DFT results

Calculations on TiSn₃O₆ (space group P4/mmm) with DFT (PBEsol) yield a V/N of 12.6 A^3/atom.
Calculations on GaAl₂SbAs₂ (space group I-4m2) (at 4 GPa) with r²SCAN+D3(BJ) yield a V/N of 23.4 A^3/atom.
When unstrained KSrCO3F (P-6m2) is measured, the volume is 16.07 Å³/atom (293 K, diffraction). With r2SCAN meta-GGA, we obtain for KSrCO3F (space group P-6m2) (+1.5% uniaxial strain along [0001]) a V/N of 16.2 A^3/atom.
With optB88-vdW, we obtain for TiSi₂O₆ (space group C222) a V/N of 15.8 A^3/atom.
Calculations on TaMoS3Se (space group P3m1) with PBE+D3(BJ) yield a V/N of 18.7 A^3/atom.
Calculations on HfZrTi₂O₈ (space group C222) (-1% biaxial strain in the (100) plane) with DFT (PBE) yield a V/N of 12.9 A^3/atom.
With CHGNet 0.3.0 (machine-learned potential), we obtain for La₂FeAlO₆ (space group P4/mmm) a V/N of 11.7 A^3/atom.
With DFT (PBE), we obtain for Sn₂GeSi (space group Pmm2) (-0.75% uniaxial strain along [100]) a V/N of 28.7 A^3/atom.
Measurements on Si (Fd-3m) find a volume of 20.02 Å³/atom (300 K, diffraction). With DFT (PBE), we obtain for diamond cubic Si (space group Fd-3m) a V/N of 20.5 A^3/atom.
Experiment gives unstrained Na2SrGeS4 (R3c) a volume of 23.15 Å³/atom (296 K, diffraction). Calculations on Na₂SrGeS₄ (space group I-42m) (-1.5% uniaxial strain along [001]) with DFT (PBEsol) yield a V/N of 23.4 A^3/atom.
Calculations on CdVAsO6 (space group P-1) with PET-MAD-S 1.6 (machine-learned potential) yield a V/N of 12.0 A^3/atom.
With r²SCAN+SOC, we obtain for W₂Al (space group P4₂/mnm) a V/N of 15.2 A^3/atom.
Calculations on PtCrO₃ (space group R-3) with PBE+U yield a V/N of 11.3 A^3/atom.
Calculations on CdZnO2 (space group P3m1) (+0.75% uniaxial strain along [0001]) with DFT (PBEsol) yield a V/N of 14.0 A^3/atom.
Calculations on Na₂SnMoO₆ (space group R-3) with DFT (PBE) yield a V/N of 12.0 A^3/atom.
Calculations on Rb₂CsScF₆ (space group I4/m) (-1.2% biaxial strain in the (110) plane) with r2SCAN meta-GGA yield a V/N of 20.2 A^3/atom.
Calculations on MgMnSSe (space group Pmm2) with DFT (PBE) (remark: not the ground state) yield a V/N of 24.3 A^3/atom.
In the lab, unstrained SiO2 (P6222) shows a volume of 13.23 Å³/atom (diffraction). Calculations on SiO2 (space group P6222) (+2% biaxial strain in the (10-10) plane) with MACE-MPA-0 (machine-learned potential) yield a V/N of 14.3 A^3/atom.
With PET-MAD-S 1.6 (machine-learned potential), we obtain for HfVCN (space group R3m) a V/N of 10.4 A^3/atom.
With GFN1-xTB (tight binding), we obtain for SnSi₃ (space group P3m1) a V/N of 24.2 A^3/atom.
With PET-MAD-S 1.6 (machine-learned potential), we obtain for Al₃GaO₆ (space group R3) a V/N of 8.8 A^3/atom.
Calculations on InAlP2 (space group P-4m2) (-2% uniaxial strain along [001]) with DFT (PBE) yield a V/N of 23.3 A^3/atom.
Calculations on Li₄Fe₃NiO₈ (space group R-3m) with PBE+U yield a V/N of 9.2 A^3/atom.
Calculations on NaBaNbBiO₆ (space group F-43m) (at 16 GPa) with r2SCAN meta-GGA yield a V/N of 13.4 A^3/atom.